With PBEsol, we obtain for tetragonal Mg2CdHgSe4 [I-42m, No. 121] a B_0 of 50 GPa. Calculations on Ni6InGaN [P4/nmm] with PET-OMat-S (machine-learned potential) yield a B_0 of 169 GPa. With PET-MAD-S 1.6 (machine-learned potential), we obtain for tetragonal Sr2Zn3Cd5 [P-4m2, No. 115] a B_0 of 46 GPa. Calculations on Zr3TiSb4 [P-6m2] (P-6m2 order with 50% unlike pairs) with MACE-MPA-0 (machine-learned potential) yield a B_0 of 93 GPa. With PBEsol, we obtain for Sc4ZrCd5 [P4/mmm] a B_0 of 81 GPa. Calculations on rhombohedral Y4PdAu2Zn [R-3m, No. 166] (lattice fixed to that of Y4PdCu2Zn) with PBEsol yield a B_0 of 113 GPa. Calculations on orthorhombic Fe7Co [Pmmm, No. 47] with r2SCAN yield a B_0 of 181 GPa. Calculations on monoclinic YC2 [C2/c, No. 15] with PBEsol yield a B_0 of 107 GPa. Calculations on tetragonal WCu8 [I4/mmm, No. 139] (lattice fixed to that of WNi8) with PET-OMat-S (machine-learned potential) yield a B_0 of 251 GPa. With PET-OMat-S (machine-learned potential), we obtain for rhombohedral BeHg4S5 [R3m, No. 160] a B_0 of 53 GPa. When TaSi2 (P6422) is measured, the bulk modulus is 192.5 GPa (295 K, resonant ultrasound spectroscopy). With HSE06, we obtain for orthorhombic TaSi2 [Cmcm, No. 63] a B_0 of 172 GPa. With CHGNet 0.3.0+D3(BJ) (machine-learned potential), we obtain for orthorhombic CaI2 [Pnma, No. 62] a B_0 of 18 GPa. With PET-MAD-S 1.6 (machine-learned potential), we obtain for Hf3Sn [Pm-3n] a B_0 of 103 GPa. Calculations on orthorhombic Cs2CdPb [Cmcm, No. 63] with SG4 yield a B_0 of 11 GPa. Calculations on monoclinic Au8Zn2Mg [C2/m, No. 12] with PET-MAD-S 1.6 (machine-learned potential) yield a B_0 of 107 GPa. Calculations on TiGa7 [Fm-3m] with SevenNet-l3i5 (machine-learned potential) yield a B_0 of 74 GPa. Calculations on Pd6AuAl2 [Fmmm] with MACE-MPA-0 (machine-learned potential) yield a B_0 of 147 GPa. With MACE-MPA-0+D3(BJ) (machine-learned potential), we obtain for SrNiSO6 [P312] a B_0 of 114 GPa. Calculations on Zr4Ta4SiGe3 [Pm] (on the lattice of Zr4Mo4SiGe3) with r2SCAN yield a B_0 of 208 GPa. Calculations on orthorhombic Sc3BiS2 [Immm, No. 71] with PET-OMAD-S (machine-learned potential) yield a B_0 of 89 GPa. With HSE06, we obtain for rhombohedral PbSrSTe [R3m, No. 160] a B_0 of 43 GPa. With PBEsol, we obtain for monoclinic Nb2BiS6 [C2/m, No. 12] a B_0 of 49 GPa. With r2SCAN, we obtain for Sc4PtNi2Ge [R-3m] a B_0 of 119 GPa. As measured, NaH (Fm-3m) has a bulk modulus of 19.4 GPa (powder, high-pressure X-ray diffraction). With PBEsol, we obtain for NaCl-type NaH a B_0 of 24 GPa.